Calculated properties

- SrMoO4 (strontium molybdate) (C2/c): HSE06 calculated direct band gap 4.284 eV
- ZrSnO4 (P21/c): HISS calculated direct band gap 5.372 eV
- InGa2Al2As5 (Cm): HSE06 calculated direct band gap 1.557 eV
- LiHg2BSe4 (I-4), -1.5% biaxial strain in the (001) plane: r2SCAN+D3(BJ)-ATM calculated direct band gap 1.194 eV
- CsK2InCl6 (R3), -2% biaxial strain in the (0001) plane: LDA calculated direct band gap 3.801 eV
- MgZn3Te4 (R3m): AM05 calculated direct band gap 1.344 eV [measured: MgZn3Te4 (alloy, F-43m): band gap = 2.4 eV (UV-vis-NIR transmittance)]
- Mg2InPN4 (Pmn21): HSE06 calculated direct band gap 3.240 eV
- tetragonal potassium azide (I4/mcm): r2SCAN0 calculated direct band gap 6.512 eV
- Ba2ZrPbO6 (Fm-3m), +0.5% uniaxial strain along [111]: GLLB-SC calculated direct band gap 4.340 eV
- SrZnSb (C2/m): WC calculated direct band gap 0.511 eV
- Li2SrI4 (C2/m), on the lattice of Li2CaI4: HSE06 calculated direct band gap 5.153 eV
- AuCuGa2O4 (P-6m2), at 4 GPa: LDA calculated direct band gap 1.559 eV